| compound | theory | calculated band gap [eV] | measured |
|---|---|---|---|
| cation-ordered wurtzite Zn3WN4 | HSE06 | 3.85 | band gap = 4.0 eV (powder, diffuse reflectance) |